Calculated properties

## PbZrO3 (PZO) (Amm2)
CHGNet 0.3.0 (machine-learned potential) results
frequency of the lowest Γ-point optical mode (negative values denote imaginary frequencies): -35.79 cm^-1

## WMoGeSi3 (Amm2), +1% biaxial (100) strain at constant perpendicular cell length
GGA-PBEsol results
average nearest-neighbor distance ⟨dNN⟩: 2.616 angstrom
shortest center-to-vertex distance in the Si coordination polyhedron: 2.598 angstrom
longest Si–X distance (X = first-shell neighbor): 2.735 angstrom

## HfZrTi2O8 (Pmm2), at 7.5 gigapascals
PET-MAD-S 1.6 (machine-learned potential) results
atomic volume: 10 Å3/atom

## HgZn3S2Se2 (Cm), -0.75% uniaxial deformation along [100]
GGA-PBEsol results
atomic volume: 22 Å3/atom

## ordered WS1.25Te0.75 (Cm), -1.2% isotropic strain within the (100) plane
PBE+D3(BJ) results
average electron effective mass: 0.48 m₀

## 1T-platinum diselenide (P-3m1)
PBE+D3(BJ) results
frequency of the lowest Γ-point optical mode (negative values denote imaginary frequencies): 159.7 cm^-1

## Sc2CrFeO6 (R3)
PET-OMat-S (machine-learned potential) results
frequency of the lowest Γ-point optical mode (negative values denote imaginary frequencies): 185.2 cm^-1

## ordered Sn0.4Si0.1Ge0.5 (Imm2), +3% uniaxial deformation along [010]
GFN1-xTB (tight binding) results
atomic volume: 27 Å3/atom

## SiC3 (R3m), +1.5% isotropic strain within the (0001) plane
MEAM (force field) results
atomic volume: 7 Å3/atom

## TiIrO4 (I-4m2), -1% uniaxial deformation along [110]
SCAN results
N(E) within ~0.2 eV of EF: 0.556 states/eV per atom

## Sr6SnGeO2 (Pmma), ordering with Pmma symmetry, 33% of pairs unlike
SevenNet-l3i5 (machine-learned potential) results
formation energy: -1.5 eV per atom

## LuF3 (Pm-3m)
GGA-PBEsol results
atomic volume: 19 Å3/atom

## FeCr2S4 (iron chromium sulfide) (Fd-3m)
r²SCAN results
N(E) within ~0.4 eV of EF: 0.359 states/eV per atom
spin polarization around the Fermi energy: 96.26 %
max. atomic spin moment ms: 3.067 μB
observed: ordered moment 3.69 μB (for Fe, at 4 K, by neutron diffraction, on a powder)

## delafossite CuAlO2 (R-3m)
MACE-MPA-0 (machine-learned potential) results
atomic volume: 10 Å3/atom
observed: volume 10.04 Å³/atom (diffraction)

## CdSn5O6 (Cmm2)
GGA-PBEsol results
remark: doubtful: it includes the strain energy of another functional's geometry
formation energy: -1.3 eV per atom

## ordered AuCl0.5I0.5 (Amm2)
r²SCAN+rVV10 results
remark: doubtful: the gap is so narrow that the bands may be crossed or inverted
computed energy gap: 0.1 eV

## NaScO2 (I4_1/amd), at 3 gigapascals
HSE06 results
computed energy gap: 5.3 eV

## HfSnSe4 (P-3m1), +0.8% biaxial strain in the (0001) plane
PBE+D3(BJ) results
atomic volume: 25 Å3/atom

## W2IrPt (Pmm2)
TPSS results
atomic volume: 15 Å3/atom

## ordered Cd0.5Zn0.5O (P3m1), -1.5% uniaxial deformation along [0001]
GGA-PBEsol results
mean transverse normal strain: 0.650 %

## WS3 (tungsten trisulfide) (Pm-3m)
PET-MAD-S 1.6 (machine-learned potential) results
E − E(P6/mmm): 65.79 meV/atom

## AlIn2GaN4 (Cm), strained +2.25% in shear between [010] and [100]
PBE0@PBE results
computed minimum direct band gap: 2.304 eV

## L10 FePd (P4/mmm)
GGA-PBEsol results
N(E) within ~0.2 eV of EF: 0.636 states/eV per atom
mean Fermi speed: 4.728 10⁵ m/s
spin polarization around the Fermi energy: -57.43 %
max. atomic spin moment ms: 2.890 μB
observed: ordered moment 3.01 μB (for Fe, extrapolated from room temperature to 0 K, by neutron diffraction)

## Co3NiGeSi3 (R3)
MACE-MPA-0 (machine-learned potential) results
frequency of the lowest Γ-point optical mode (negative values denote imaginary frequencies): 151.5 cm^-1

## In6AlN7 (C2/m)
GGA-PBEsol results
remark: doubtful: the gap is so narrow that the bands may be crossed or inverted
computed minimum direct band gap: 0.777 eV

## CoSO4 (Cmcm), at 4.5 GPa
HSE06 results
max. atomic spin moment ms: 2.618 μB
observed: CoSO4 (CrVO4 type, Cmcm) at ambient pressure: ordered moment 3.3 μB (for Co)

## wurtzite zinc selenide, +2.4% biaxial (10-10) strain at constant perpendicular cell length
HSE06@PBE results
computed energy gap: 1.8 eV
observed: unstrained ZnSe (hexagonal, P63mc): band gap 2.79 eV

## ordered Si0.5Ge0.5 (C2/m), +1.5% biaxial (100) strain at constant perpendicular cell length
GGA-PBE results
average nearest-neighbor distance ⟨dNN⟩: 2.420 angstrom
shortest center-to-vertex distance in the Si coordination polyhedron: 2.384 angstrom
longest Si–X distance (X = first-shell neighbor): 2.462 angstrom

## NiAl (nickel monoaluminide) (C2/m), +1% isotropic strain within the (010) plane
GGA-PBEsol results
atomic volume: 12 Å3/atom
observed: unstrained NiAl (Pm-3m): volume 11.96 Å³/atom (diffraction)

## NbTiMoN3 (Amm2), +1.6% biaxial (001) strain at constant perpendicular cell length
PET-OMat-S (machine-learned potential) results
strain-induced change in total energy: 12.65 meV/atom
mean biaxial stress (tension positive): 11.86 GPa

## CoNi3Si8 (R-3m), +1% uniaxial strain along [100]
LDA results
computed energy gap: 0.0 eV

## ScFeGe (P-62m), +1% biaxial (10-10) strain at constant perpendicular cell length
GGA-PBE results
average nearest-neighbor distance ⟨dNN⟩: 2.598 angstrom
shortest center-to-vertex distance in the Ge coordination polyhedron: 2.478 angstrom
longest Ge–X distance (X = first-shell neighbor): 2.795 angstrom